First-principles data

## monoclinic O7Sc2Ti2 (C2/m, #12)
r2SCAN+rVV10, without spin-orbit coupling, averaged at 300 K, over all directions results
mean hole mass: 1.82 mₑ

## tetragonal AgClO4Pb4 (P4/n, #85)
r2SCAN+rVV10 results
volume: 20.8 Å³/atom
experiment: volume 21.02 Å³/atom (diffraction)

## Cu2CdSiSe4 (Pmn21), interstitial Ag
the study of a defect (r2SCAN, against HSE06's band edges) results
defect's formation energy in mid-gap, under the growth that favours it: 1.32 eV
interstitial's formation energy in mid-gap, from its element: 1.32 eV

## cubic Al6Ca4O12S (I-43m, #217)
DFT-HSE06 results
calculated least direct gap: 4.95 eV

## monoclinic O5SrTi2 (C2, #5)
DD-r2SCANH with spin-orbit coupling results
excess of the least direct gap over the band gap by DD-r2SCANH: 0.63 eV

## GeTeSe (P21/m)
r2SCAN+rVV10 results
energy of the cheapest swap of two unlike atoms: 0.95 eV

## rhombohedral Ga4HgSb4Te (R3m, #160)
DFT-HSE06 results
calculated least direct gap: 0.57 eV

## YAG (yttrium aluminium garnet) (Ia-3d, #230)
DFT-HSE06 results
volume: 10.8 Å³/atom
experiment: volume 10.77 Å³/atom (293 K, diffraction)

## Ti2MoIr (Fm-3m), (210) surface
r2SCAN+rVV10 results
surface energy: 3.22 J/m2

## monoclinic Ca7MnO16V8 (C2, #5)
DFT-HSE06 results
density: 4.55 g/cm³
energy above competing phases: 32 meV/atom

## orthorhombic Ni4SiY (Cmmm, #65), (110) slab
DFT-r2SCAN results
remark: on the Ni side of (110), with the saddle 0.24 eV below the gas
barrier to splitting gaseous H2 in r2SCAN: 0 eV

## orthorhombic Ba3Pd2Zn (Pnma, #62)
DFT-r2SCAN results
volume: 32.7 Å³/atom